Simulation summary

formula, space group, case, method, remark, result, experiment
RbKZnGe, "Amm2, #38", "neutral Zn monovacancy, 32-atom cell", AM05, -, max. atomic spin moment m_s 0.000 Bohr magnetons, -
WFePd6, "P4/mmm, #123", -, HSEsol, -, max. atomic spin moment m_s 3.740 Bohr magnetons, -
Sr2CuF8, "C2/m, #12", -, LDA+U, -, max. atomic spin moment m_s 0.551 Bohr magnetons, -
Gd3CuO6, P-1, -, HISS, -, max. atomic spin moment m_s 6.926 Bohr magnetons, -
Cu4MnSi2S7, P1, -, HLE17, -, max. atomic spin moment m_s 4.453 Bohr magnetons, -
Y2CuS2Te2O14, P-1, -, HSE06, -, max. atomic spin moment m_s 0.749 Bohr magnetons, -
ErSeO3Cl, "Pnma, #62", "(010) face, 3.5 Å film", HSEsol, -, max. atomic spin moment m_s 2.947 Bohr magnetons, -
V5S8, "C2/m, #12", -, HSE06, -, max. atomic spin moment m_s 1.956 Bohr magnetons, "ordered moment = 1.5 μB (for V, neutron diffraction)"
C15 YbCo2, -, -, PBEsol, 4f moments left out, max. atomic spin moment m_s 0.951 Bohr magnetons, -
BaCoTe2O8, "C2/m, #12", "(100) face, 8.4 Å film", r²SCAN+rVV10, -, max. atomic spin moment m_s 1.921 Bohr magnetons, -
Mg4NiO5, "C2/m, #12", "(100) face, 12.8 Å film", HISS, -, max. atomic spin moment m_s 1.758 Bohr magnetons, -
OsTlCl6, "R-3m, #166", -, LDA, -, max. atomic spin moment m_s 1.645 Bohr magnetons, -
Cs2RuF2IBr3, "Fmm2, #42", -, r2SCAN, -, max. atomic spin moment m_s 1.646 Bohr magnetons, -
Mg3MnO4, "Pmmm, #47", -, PBEsol+SOC, -, max. atomic spin moment m_s 4.318 Bohr magnetons; maximum on-site orbital magnetic moment (absolute value) 0.001 Bohr magnetons, -
Al2VO5, "Cmcm, #63", "(001) face, 4.8 Å film", r²SCAN+D3(BJ)-ATM, -, max. atomic spin moment m_s 0.774 Bohr magnetons, -
AmCl3, "P6_3/m, #176", "(0001) face, 8.2 Å film", GAM, -, max. atomic spin moment m_s 6.316 Bohr magnetons, -